First-principles data

* InAl$_{3}$P$_{2}$Sb$_{2}$ [Cmm2]: DFT (LDA) hole conductivity effective mass (directional harmonic mean) 0.325 m_e
* CaPtP [P6$_{3}$/mmc]: PET-OMAD-S (machine-learned potential) (remark: without LO-TO splitting) maximum zone-center phonon frequency (no LO-TO splitting) 359 cm⁻¹
* KCdSbBr$_{6}$ [P312]: DFT (r2SCAN) mean clamped-ion dielectric constant 3.595, static refractive index n(0) averaged over directions 1.896, birefringence (n$_{e}$ − n$_{o}$) -0.195
* SrPbC$_{4}$N$_{4}$S$_{4}$ [C2], on the lattice of BaPbC4N4S4: hybrid DFT (HSE06) calculated energy gap 3.92 eV
* Ca2RuN2 [I4/mmm]: DFT (r2SCAN) heat of formation -0.74 eV atom⁻¹
* clausthalite (lead(II) selenide), +2.4% biaxial strain in the (110) plane, other dimensions held: DFT (LDA) (remark: without LO-TO splitting) maximum zone-center phonon frequency (no LO-TO splitting) 42 cm⁻¹ [measured: unstrained PbSe (Fm-3m): zone-centre TO phonon = 44 cm⁻¹ (300 K)]
* BiAgSeS [P3m1], on the lattice of YAgSeS: DFT (r2SCAN) (remark: without LO-TO splitting) maximum zone-center phonon frequency (no LO-TO splitting) 313 cm⁻¹
* h-ZrRuP [P-62m]: rMS-RPBEl (remark: doubtful: the average over energy may be far from the value at the Fermi level itself, and can even change the other way) density of states within about 0.2 eV of the Fermi energy 0.621 states/eV per atom
* aluminium sulphide [C2/m]: DD-RSH-CAM calculated minimum direct energy gap 4.167 eV [measured: Al2S3 (P61): band gap = 4.1 eV]
* CaSc$_{2}$Pt$_{3}$ [P4/mmm]: hybrid DFT (HSE06) (remark: doubtful: it includes the strain energy of another functional's geometry) heat of formation -1.25 eV atom⁻¹
* InGaMgO$_{4}$ [Imma]: DFT-PBEsol electron effective mass m* 0.26 m_e
* CuHg$_{2}$InTe$_{4}$ [Cm], +3.6% biaxial strain in the (010) plane: N12 lowest zone-centre optic mode frequency (negative when imaginary) 25.06 cm⁻¹
* MgCd2HgSSe3 [Pm]: BEEF-vdW volume per atom 29.0 Å3/atom
* WV$_{2}$ [Fd$\bar{3}$m]: PET-OMAD-S (machine-learned potential) longitudinal wave velocity of the polycrystalline aggregate 5.443 km/s, polycrystalline transverse sound velocity 2.690 km/s, Debye temperature derived from elastic moduli 375.3 K
* γ-cuprous bromide, at 1.5 GPa: DFT-PBEsol G$_{Hill}$ 11.76 GPa, polycrystalline Young's modulus (Hill) 33.21 GPa, elastic stiffness constant C$_{11}$ 71.11 GPa, elastic stiffness constant C$_{12}$ 58.44 GPa, elastic stiffness constant C$_{44}$ 17.78 GPa [measured: CuBr (F-43m) at ambient pressure: C11 = 43.5 GPa, C12 = 34.9 GPa, C44 = 14.7 GPa]
* Mg$_{2}$CdZnSe$_{4}$ [R3m]: DFT (r2SCAN) volume per atom 26.0 Å3/atom
* magnesium thioaluminate [R$\bar{3}$m]: evGW0@r²SCAN calculated minimum direct energy gap 4.160 eV [measured: MgAl2S4 (Pnma): band gap = 4.33 eV (single crystal, 13 K, optical absorption)]
* Ba$_{2}$Au [Amm2]: DFT (r2SCAN) density of states within about 0.2 eV of the Fermi energy 0.827 states/eV per atom, mean carrier speed at the Fermi energy 3.596 10⁵ m/s, free-carrier plasma energy averaged over all directions 2.915 eV, bulk resistivity × MFP, directional mean 26.61 10⁻¹⁶ Ω m²
* ZrMoSe$_{3}$Te [P3m1], +1% biaxial strain in the (0001) plane: rVV10 volume per atom 25.0 Å3/atom
* Ta$_{2}$SiP [P4mm]: PET-OMat-S (machine-learned potential) elastic stiffness constant C$_{44}$ 50.11 GPa, ν$_{H}$ 0.306, longitudinal wave velocity of the polycrystalline aggregate 4.845 km/s, polycrystalline transverse sound velocity 2.562 km/s, Debye temperature derived from elastic moduli 340.3 K
* SrMgIn$_{4}$Pd$_{2}$ [Immm]: r²SCAN+SOC density of states within about 0.2 eV of the Fermi energy 0.375 states/eV per atom
* rhombohedral Zn<sub>3</sub>RuCdCa [R3m]: PET-OMAD-S (machine-learned potential) highest Γ-point phonon frequency of the simulation cell 269.6 cm⁻¹
* ZrAgGa$_{2}$ [P4/mmm]: rev-vdW-DF2 heat of formation -0.41 eV atom⁻¹
* LaZrPd$_{2}$Ge$_{2}$ [P$\bar{3}$m1], on the lattice of LaZrNi2Ge2: DFT-PBEsol density of states within about 0.2 eV of the Fermi energy 0.483 states/eV per atom
* Si3Ge2Sn [I-4m2], -1.2% uniaxial strain along [001]: DFT-PBEsol volume per atom 22.8 Å3/atom
* Mg$_{4}$TeSe$_{3}$ [Pm$\bar{3}$m], +2% biaxial strain in the (111) plane: hybrid DFT (HSE06) calculated minimum direct energy gap 1.765 eV, E$_{strain}$ 6.841 meV atom⁻¹, average in-plane stress (σ$_{xx}$ + σ$_{yy}$)/2 (tensile > 0) 2.426 GPa
* NaLuBi2O6 [R3]: BLYP volume per atom 15.8 Å3/atom
* Nb$_{2}$PtAl$_{3}$ [Cmmm], +1% biaxial strain in the (001) plane: DFT (r2SCAN) calculated energy gap 0.00 eV
* YAu$_{2}$Si$_{2}$ [I4/mmm]: PET-MAD-S 1.6 (machine-learned potential) (remark: without LO-TO splitting) maximum zone-center phonon frequency (no LO-TO splitting) 488 cm⁻¹
* Rb$_{3}$Ag$_{3}$Sb$_{2}$ [R$\bar{3}$m]: DFT-PBEsol calculated minimum direct energy gap 1.327 eV
* CrB-type vanadium monoboride [Cmcm]: rSCAN heat of formation -0.91 eV atom⁻¹ [measured: formation enthalpy = -138.49 kJ/mol (298 K)]
* CaF2-type nickel disilicide, -2.25% biaxial strain in the (110) plane, other dimensions held: DFT (r2SCAN) bulk resistivity at room temperature 11.0 micro-ohm cm [measured: unstrained NiSi2 (Fm-3m): resistivity = 50 μΩ cm (approximate)]